Calculated properties

Within LDA, a free-standing 2D crystal of Pt1 S1 Se3 Sn1 (remark: doubtful: it includes the strain energy of another functional's geometry) is found to have a ΔE_mix vs. isostructural 2D Pt2SSe3 and 2D Sn2SSe3 of -14.13 meV per atom.

An arsenic dopant on a silicon site (next to 3 Ge, 2 Si and 5 W) in Ge1 Si3 W2 in Fdd2, orthorhombic (1 out of 12) was studied in LDA, where its near-Fermi-level density of states (DOS, window half-width ≈ 0.4 eV) equals 0.192 states/eV per atom.

Within WC, a (110) slab of Ca1 Ge1 Mg1 in F-43m, cubic (thickness t = 19.2 Å) is found to have an electron affinity (EA) of 2.46 eV.

A (010) slab of Al1 Ga1 N2 in Pmc21, orthorhombic (thickness t = 16.5 Å) was studied in GGA-PBE, where its electron affinity (EA) equals 3.54 eV.

Within GGA-PBEsol, In1 O3 Sc1 in R-3, rhombohedral is found to have a m_e* of 0.42 m_e.

O8 Si3 Sn1 in P2, monoclinic was studied in MACE-MPA-0 (machine-learned potential), where its volume equals 8.9 Å³ per atom.

Within LDA, a (11-20) slab of hexagonal iron monoselenide in P63/mmc, hexagonal (thickness t = 3.8 Å) is found to have a magnetization M of 1.78 Bohr magnetons per atom.

Within PET-OMat-S (machine-learned potential), Ni6Al7In2 in R3 is found to have a G_VRH of 74.99 GPa, a Hill-averaged Young's modulus of 187.1 GPa, a max. Γ phonon freq. (computed cell) of 370.5 1/cm, an energy of mixing ΔE_mix (reference states: Ni2In3 and Ni2Al3, both in space group P-3m1) of 23.62 meV per atom, a Poisson's ratio (Voigt–Reuss–Hill average) of 0.247 and a polycrystalline longitudinal elastic wave velocity v_l of 6.207 km s⁻¹.

A (11-20) slab of In1 Se2 Ta1 in P-6m2, hexagonal (thickness t = 10.2 Å) was studied in PET-OMAD-S (machine-learned potential), where its surface energy equals 0.85 J/m2.

A vanadium dopant on a titanium site (site 2 of 2) in Hf1 N2 Ti1 in P2/m, monoclinic (1 out of 6) was studied in WC (remark: doubtful: it includes the strain energy of another functional's geometry), where its substitutional energy equals 1.56 eV.

Within optB88-vdW, Cl2 Nb1 S2 in C2/m, monoclinic is found to have a ΔE_f of -1.38 eV atom⁻¹.

An aluminum dopant on a silicon site (site 2 of 2) in dipalladium silicide in P31m, trigonal (1 out of 9) was studied in r²SCAN, where its a-axis length equals 6.485 Å, its lattice parameter c equals 3.517 Å, its doped-site bond distance d_avg, averaged over the 9 nearest neighbours equals 2.520 Å and its volumetric strain based on volume per atom equals 0.567 %.

Ga1 In1 N2 in Cm, monoclinic was studied in r²SCAN, where its a-axis length equals 12.46 Å, its lattice parameter b equals 3.346 Å and its lattice parameter c equals 7.959 Å.

Within GGA-PBEsol, a (001) slab of fcc metallic silver (thickness t = 16.2 Å) is found to have a near-Fermi-level density of states (DOS, window half-width ≈ 0.2 eV) of 0.262 states/eV per atom.

In4GaAs2Sb3 in Cm was studied in GGA-PBEsol, where its volume equals 30.8 Å³ per atom.

A neutral antimony vacancy in indium monoantimonide-I (32-atom simulation cell, Sb-rich chemical potentials) was studied in r²SCAN (remark: doubtful), where its formation energy equals 2.81 eV.

Within GGA-PBEsol, La1 Si4 Ti3 in Pm, monoclinic is found to have a near-Fermi-level density of states (DOS, window half-width ≈ 0.4 eV) of 0.573 states/eV per atom.

Within WC, C6 Si2 Ti1 W3 in P31m, trigonal (remark: doubtful: it includes the strain energy of another functional's geometry) is found to have a ΔE_f of 0.29 eV atom⁻¹.

Within HSE06, the (001) surface of CaMoO4 in I41/a (8.3 Å film) is found to have a calculated VBM–CBM gap of 4.87 eV. In the lab, bulk CaMoO4 (I41/a) shows a band gap of 4.76 eV (single crystal, optical absorption edge).

A free-standing 2D crystal of I1 In2 Sb1 in P63mc, hexagonal (2 ML) was studied in PBE+D3(BJ) (remark: doubtful), where its ionization energy equals 4.38 eV.

A (100) slab of Ag1 Ca1 in Cmcm, orthorhombic (thickness t = 8.2 Å) was studied in r2SCAN+rVV10 (remark: doubtful: it includes the strain energy of another functional's geometry), where its surface energy equals 0.83 J/m2.

The (110) surface of NbP in I41md (4.7 Å film) was studied in GGA-PBEsol (remark: doubtful), where its vacuum work function equals 4.72 eV.

Within LDA, a (010) slab of indium monoiodide in Cmcm, orthorhombic (thickness t = 6.2 Å) (remark: doubtful: it includes the strain energy of another functional's geometry) is found to have a surface energy of 0.23 J/m2.

A (10-10) slab of wurtzite mercury(II) sulfide (thickness t = 3.7 Å) was studied in GGA-PBE, where its surface energy equals 0.09 J/m2.

Within GGA-PBE, Ge1 O8 Si3 in Pmmm, orthorhombic is found to have a calculated largest E_g near the Fermi energy of 3.779 eV and a calculated ε(lowest unoccupied) − ε(highest occupied) of 3.779 eV.

A (010)-oriented film of Co1 Fe1 (t_film ≈ 8 Å, surface ∥ parent {110}_cubic, outermost Fe → Mn) was studied in GGA-PBEsol, where its mean nearest-neighbor separation equals 2.374 Å, its thickness d from the bottommost to the topmost atom equals 6.225 Å and its nearest-neighbour distance from a substitution site to the rest of the slab equals 2.425 Å.

The (11-20) surface of NbAl in P-6m2 (7.3 Å film) was studied in GGA-PBE, where its vacuum work function equals 3.82 eV.

A neutral oxygen vacancy (site 1 of 3) in anhydrous calcium sulfate in Pmn21, orthorhombic (24-site supercell, all Δμ = 0 relative to the elemental phases) was studied in vdW-DF-cx (remark: doubtful: it includes the strain energy of another functional's geometry), where its formation energy equals 2.74 eV.

Within GGA-PBEsol, Ge1 Hf3 N8 Si2 in Pm, monoclinic is found to have a m_e* of 0.40 m_e.

Within RPBE+D3, a sheet of AuSbS2 in P4mm (3 layers) is found to have a calculated VBM–CBM gap of 0.00 eV.

Within LDA, a (11-20) slab of rhombohedral germanium(II) selenide (thickness t = 15.7 Å) is found to have an ionization energy of 4.98 eV. In experiments on GeSe (orthorhombic (GeS-type, Pnma)), the ionisation energy is 5.47 eV (photoemission).

The (110) surface of MgO in Fm-3m (7.5 Å film) was studied in HSE06, where its electron affinity (EA) equals 2.23 eV. When MgO (Fm-3m) is measured, the electron affinity is 1.2 eV.